DFT results

formula & symmetry & system & functional & volume per atom [Å^3/atom] & measured \\
\hline
MgScCu$_2$Ag$_2$ & Imm2 & - & HSE & 17.2 & - \\
NbNi$_5$ & F$\bar{4}$3m & - & PET-OMat-S (machine-learned potential) & 11.9 & - \\
LaTaPO & P4/nmm & - & DFT-LDA & 17.8 & - \\
Hf$_4$PtPd & P4/mmm & [001] axis strained uniaxially by -1.2% & r²SCAN & 19.2 & - \\
Pd$_4$Au & Immm & under biaxial strain of +1.5% in the (010) plane & GGA-PBEsol & 15.1 & - \\
CsNdS$_2$ & P6$_3$/mmc & under biaxial strain of -1.5% in the (0001) plane & r²SCAN & 30.5 & - \\
Ru4NiPdAl4 & Amm2 & - & GGA-PBEsol & 13.2 & - \\
Hf$_3$ZrZn$_2$In$_2$ & I4mm & - & PET-OMAD-S (machine-learned potential) & 19.2 & - \\
Ca3SiO & Imma & - & GGA-PBEsol & 20.2 & Ca3SiO (Pnma): volume = 20.98 Å³/atom (diffraction) \\
Ca$_2$PtAu & Fm$\bar{3}$m & - & PET-OMAD-S (machine-learned potential) & 21.4 & - \\
Ti$_2$MoWS$_2$Te$_6$ & Cm & - & r²SCAN+rVV10 & 24.7 & - \\
MgCd$_3$Se$_2$Te$_2$ & P3m1 & P = 8 GPa & HSE & 27.6 & - \\